Computed values

SrBaZr2O6 [Pmm2]
functional: MACE-MPA-0 (machine-learned potential)
bulk modulus: 143 GPa

wurtzite indium monophosphide
functional: BLYP
bulk modulus: 48 GPa
measured: InP (F-43m): bulk modulus = 72.47 GPa

Cu₂BiGaO₄ [P3̄m1]
functional: MACE-MPA-0 (machine-learned potential)
bulk modulus: 102 GPa

Hg6S3Te2Se [P31m]
functional: PBE
bulk modulus: 41 GPa

Ti₃Ga [I4/mmm]
functional: PET-OMat-S (machine-learned potential)
bulk modulus: 113 GPa

Sn₂SSe [R3̄m]
functional: LDA
bulk modulus: 61 GPa

WC-type tantalum(III) nitride
functional: PBE
bulk modulus: 336 GPa
measured: bulk modulus = 351 GPa (powder, in situ high-pressure X-ray diffraction)

NbSi5C6 [P3m1]
functional: PET-OMat-S (machine-learned potential)
bulk modulus: 199 GPa

CdZnS₂ [P3m1]
functional: PBE+D3(BJ)
bulk modulus: 69 GPa

MgNiO2 [P-3m1]
functional: rigid-ion Morse (force field)
bulk modulus: 180 GPa

AlN [Fm-3m]
functional: PBE
bulk modulus: 252 GPa
measured: bulk modulus = 295 GPa (powder, diamond anvil cell equation of state)

Hf₃MoC₄ [Pm3̄m]
functional: PBEsol
bulk modulus: 278 GPa

TiSn₅N₈ [F4̄3m]
functional: PET-OMAD-S (machine-learned potential)
bulk modulus: 185 GPa

SnSi₄C₅ [P3m1]
functional: PBE
bulk modulus: 188 GPa

disilver tungstate (Ag₂WO₄) [Fd3̄m]
functional: PBEsol
bulk modulus: 87 GPa

Nb₆CN₅ [P2/m]
functional: PET-OMat-S (machine-learned potential)
bulk modulus: 280 GPa